Simulation summary

AlB2-type HfB2 (P6/mmm) (+1% uniaxial strain along [1-100]) was studied in r2SCAN-L, where its mean atomic volume equals 10.0 Å3/atom. As measured, unstrained HfB2 (P6/mmm) has a volume of 9.90 Å³/atom (diffraction).

Within PBEsol, MnOs6Al5 (Cmmm) (remark: doubtful) is found to have a magnetization M of 0.18 μB/atom.

Within rVV10, Rh3AgCu2Al2 (Pmmm) is found to have a calculated band gap of 0.00 eV.

MgHf2O5 (Cmcm) was studied in MS2, where its photon energy at which the absorption coefficient reaches 10 μm⁻¹ equals 5.738 eV, its reflectance (589 nm) equals 10.77 %, its index of refraction at 589 nm equals 1.977, its extinction coefficient at 589 nm equals 0.000, its index of refraction at 193 nm equals 2.787 and its extinction coefficient at 193 nm equals 0.693.

Ba2IrZnSe6 (Fm-3m) was studied in SCAN+rVV10, where its mean atomic volume equals 25.2 Å3/atom.

Within LDA, Ag2Se3 (R-3m) is found to have a calculated band gap of 0.00 eV.

Within PBEsol, CaLa2RhO6 (R-3) is found to have a polycrystalline transverse sound velocity of 2.624 km s⁻¹ and a Debye temperature ΘD from the average sound velocity of 369.7 K.

CoCu2 (P-3m1) (+3% biaxial strain in the (0001) plane, other dimensions held) was studied in r2SCAN, where its density of states within about 0.2 eV of the Fermi energy equals 0.587 states/eV per atom, its Fermi-surface average of vF equals 4.995 10⁵ m/s, its near-EF spin polarization equals -53.15 % and its largest on-site spin moment equals 2.007 Bohr magnetons.

Within MACE-MPA-0 (machine-learned potential), Nb10W (C2/m) is found to have a bulk modulus K of 184 GPa.

BaSrCl4 (P4/mmm) (+2.4% biaxial strain in the (110) plane) was studied in HSE06+BSE, where its electron–hole binding energy of the lowest direct excitonic state equals 0.810 eV, its lowest bright exciton energy equals 5.648 eV and its refractive index at λ = 589 nm from the Bethe–Salpeter equation equals 1.844.

Within rVV10, C2H2N2S (Pnma) (at 8 GPa) is found to have a mean atomic volume of 10.1 Å3/atom.

Within HSE06, PbHg4Te5 (I-4m2) is found to have a formation enthalpy of -0.25 eV atom⁻¹.

Within PET-OMat-S (machine-learned potential), Co2Pd4Ni3 (C2/m) is found to have a Voigt–Reuss–Hill shear modulus of 56.34 GPa, a polycrystalline Young's modulus (Hill) of 152.6 GPa, a Poisson's ratio (Voigt–Reuss–Hill average) of 0.354, a polycrystalline longitudinal sound velocity of 4.940 km s⁻¹, a polycrystalline transverse sound velocity of 2.349 km s⁻¹ and a Debye temperature ΘD from the average sound velocity of 334.6 K.

Ba3Y4O9 (R3) ((0001) in-plane biaxial strain of -1.2%) was studied in PET-MAD-S 1.6 (machine-learned potential) (remark: doubtful), where its mean atomic volume equals 16.8 Å3/atom.

C28H22O2S4 (P2_1/c) (under 2 GPa) was studied in HSE06+D3(BJ), where its lowest q = 0 optical phonon frequency ν_opt (minus sign if imaginary) equals 16.42 cm-1.

MnRhAsO (Pmmn) (+−+− spin arrangement) was studied in PBEsol, where its calculated band gap equals 0.00 eV.

famatinite-type Cu3SbSe4 (uniaxial [001] strain of +2%) was studied in HSE06, where its calculated band gap equals 0.00 eV. Measurements on Cu3SbSe4 (I-42m) find a band gap of 0.29 eV (roughly, a direct gap, at room temperature, by diffuse reflectance, on a polycrystal).

La3CuHfS7 (P63) was studied in r2SCAN (remark: doubtful: it relaxed to a cell whose proportions differ from the given one's by over 8%; without LO-TO splitting), where its highest optical phonon frequency at Γ equals 383 cm-1.

Rb2Na2AuBr2Cl (P2/m) was studied in HSE06, where its conduction-band effective mass equals 0.46 m_0.

Within PBEsol, Sc4AuAg2In (R-3m) is found to have a lowest q = 0 optical phonon frequency ν_opt (minus sign if imaginary) of 40.12 cm-1.

Co2MnPd (P4/nmm) was studied in PBEsol (remark: doubtful), where its spin-orbit-induced magnetic anisotropy energy (positive for an easy axis) equals -0.106 meV atom⁻¹ and its E_MCA/V (easy axis positive) equals -1.441 MJ/m³.

ordered Sc2Te0.5Se2.5 (C2) (uniaxial [100] strain of +3.6%) was studied in PBEsol, where its hole conductivity effective mass (directional harmonic mean) equals 0.300 m_0, its E_strained − E_unstrained equals 6.146 meV atom⁻¹ and its longitudinal stress in uniaxial tension (+) or compression (−) equals 2.274 GPa.

Within BEEF-vdW, La3Cu (Pnma) is found to have a calculated band gap of 0.00 eV.

ordered In0.5Ga0.5BAs2 (Cm) (under 2.5 GPa) was studied in SCAN, where its mean atomic volume equals 18.3 Å3/atom.